{"compound": "Ag2 As1 F5 O1", "space_group": "Imm2", "system": "-2% biaxial strain in the (001) plane", "method": "SevenNet-l3i5 (machine-learned potential)", "E_strain [meV atom⁻¹]": 2.981, "avg. in-plane stress (+ = tension) [GPa]": -1.309}
{"compound": "Au2 In1 Ti3", "space_group": "P4/mmm", "method": "PBEsol+DMFT", "maximum long-time d-shell magnetic moment in the paramagnetic phase [μB]": 0.454, "maximum equal-time d-shell moment [μB]": 1.710, "quasiparticle mass renormalization": 1.433}
{"compound": "Mo2 S1 Te3", "space_group": "P-6m2", "system": "P3m1 order with 12% unlike pairs", "method": "DFT (LDA)", "mean atomic volume [Å³ per atom]": 22.1}
{"compound": "Ag3 Au2 Ca2", "space_group": "C2/m", "method": "DFT-r2SCAN", "ΔE_f [eV per atom]": -0.48}
{"compound": "Fe2AlB2", "space_group": "Cmmm", "method": "DFT-PBEsol", "density of states N(E) averaged over approximately E_F ± 0.2 eV [states/eV per atom]": 0.507, "spin polarization ratio near the Fermi energy [%]": -11.36, "largest atomic spin magnetic moment [μB]": 1.209, "lab value": "ordered moment = 1.19 μB (powder, for Fe, 2 K, saturation magnetization per Fe atom)"}
{"compound": "Cr1 Ru1 Ta2", "space_group": "Fm-3m", "method": "TM", "mean atomic volume [Å³ per atom]": 15.1}
{"compound": "SrGeH6", "space_group": "Fm-3m", "method": "DFT-PBEsol", "remark": "without LO-TO splitting", "highest optical phonon frequency at Γ [cm-1]": 1918}
{"compound": "Mg8 Se1 Te7", "space_group": "Pmm2", "system": "+4.5% uniaxial strain along [010], other dimensions held", "method": "DFT-HSE06", "mean NN distance [Å]": 2.781, "minimum first-shell distance around Se [Å]": 2.669, "distance from selenium to the furthest atom in its first coordination sphere [Å]": 2.679}
{"compound": "C4H3N3", "space_group": "Pc", "system": "at 3 GPa", "method": "r²SCAN+D3(BJ)", "frequency of the lowest Γ-point optical mode (negative values denote imaginary frequencies) [cm-1]": 78.85}
{"compound": "copper hydride", "space_group": "P6_3mc", "system": "-1.2% biaxial strain in the (0001) plane", "method": "DFT-PBEsol", "average electron effective mass [m_e]": 0.46}
{"compound": "Pb2SnS3", "space_group": "P-3m1", "method": "DFT-r2SCAN", "calculated density [g/cm^3]": 6.707, "mean NN distance [Å]": 2.950, "unit-cell edge length a [Å]": 4.188, "c [Å]": 10.26, "average of the 6 shortest interatomic distances from the S site [Å]": 2.962}
{"compound": "Ge2 O6 Sn3 Zn1", "space_group": "P4mm", "method": "DFT-HSE06", "theoretical smallest direct gap [eV]": 1.672, "hole conductivity effective mass (directional harmonic mean) [m_e]": 1.319}
{"compound": "Zr5Cu2Zn", "space_group": "I4/mmm", "method": "PET-OMat-S (machine-learned potential)", "VRH shear modulus G [GPa]": 38.62, "Hill-averaged Young's modulus [GPa]": 102.3, "stiffness matrix element C11 [GPa]": 137.2, "stiffness matrix element C12 [GPa]": 72.30, "stiffness matrix element C13 [GPa]": 78.08, "stiffness matrix element C33 [GPa]": 140.2}
{"compound": "CsYHgSe3", "space_group": "Cmcm", "system": "+1.5% uniaxial strain along [010]", "method": "DFT-r2SCAN", "hole conductivity effective mass (directional harmonic mean) [m_e]": 0.491, "E_strain [meV atom⁻¹]": 0.580, "uniaxial stress σ (positive in tension) [GPa]": 0.432}
{"compound": "TiV5", "space_group": "Cmmm", "method": "DFT-PBEsol", "frequency of the lowest Γ-point optical mode (negative values denote imaginary frequencies) [cm-1]": 106.7}
{"compound": "Cu4 Sc3", "space_group": "I4/mmm", "system": "-1.6% biaxial strain in the (001) plane", "method": "HISS", "theoretical bandgap energy [eV]": 0.00}